{"compound": "trigonal NiPt2Mo3Si3", "space_group": "P3m1, No. 156", "method": "BEEF-vdW", "volume [Å³ per atom]": 16.6}
{"compound": "tetragonal perovskite HfSrO3", "system": "under uniaxial strain of +1.5% in the [110] direction, other dimensions fixed", "experiment": "HfSrO3 (Pnma): band gap 6.1 eV (film, spectroscopic ellipsometry)", "method": "r²SCAN", "calculated smallest direct gap [eV]": 4.611}
{"compound": "monoclinic Al3ScGa2N4P2", "space_group": "Cm, No. 8", "system": "under biaxial strain of -1% in the (001) plane", "method": "N12", "energy relative to the unstrained cell [meV/atom]": 1.988, "mean in-plane stress, positive in tension [GPa]": -2.212}
{"compound": "monoclinic ScYO4", "space_group": "Cm, No. 8", "system": "under biaxial strain of -1% in the (001) plane", "method": "r²SCAN", "remark": "doubtful", "mean electron mass [electron masses]": 1.85}
{"compound": "triclinic C14H4S12", "space_group": "P-1, No. 2", "system": "under biaxial strain of -1% in the (001) plane", "method": "mTASK", "mean electron mass [electron masses]": 2.54}
{"compound": "monoclinic Pb2Zn2GeO8", "space_group": "C2/m, No. 12", "method": "r²SCAN", "mean electron mass [electron masses]": 0.20}
{"compound": "MnCo2Ga3", "space_group": "P4/mmm", "method": "DFT-LDA", "density of states within about 0.2 eV of the Fermi level [states/eV per atom]": 0.474, "spin polarisation near the Fermi level [%]": -7.24, "largest spin moment on one atom [μB]": 2.035}
{"compound": "orthorhombic ZnSiO3", "space_group": "Amm2, No. 38", "experiment": "ZnSiO3 (ilmenite): bulk modulus 216 GPa (K' assumed 4, static compression XRD)", "method": "GGA-PBEsol", "bulk modulus [GPa]": 109}
{"compound": "rhombohedral TaCr2MgO6", "space_group": "R3, No. 146", "method": "RPA@r2SCAN", "energy of formation [eV per atom]": -2.54}
{"compound": "Ag4AlGa3S8", "space_group": "C2", "method": "HSE", "calculated smallest direct gap [eV]": 2.476, "hole mass (harmonic mean over directions) [m_e]": 0.644}
{"compound": "orthorhombic PtCoFeV", "space_group": "Pmmm, No. 47", "method": "PBEsol+DMFT", "largest lasting moment of a d shell in the paramagnet [μB]": 0.861, "largest instantaneous moment of a d shell [μB]": 1.999, "mass enhancement of the quasiparticles": 1.811}
{"compound": "hexagonal Zn2CuPdEu4", "space_group": "P-6m2, No. 187", "method": "HSE03", "spin polarisation near the Fermi level [%]": 39.61, "largest spin moment on one atom [μB]": 7.051}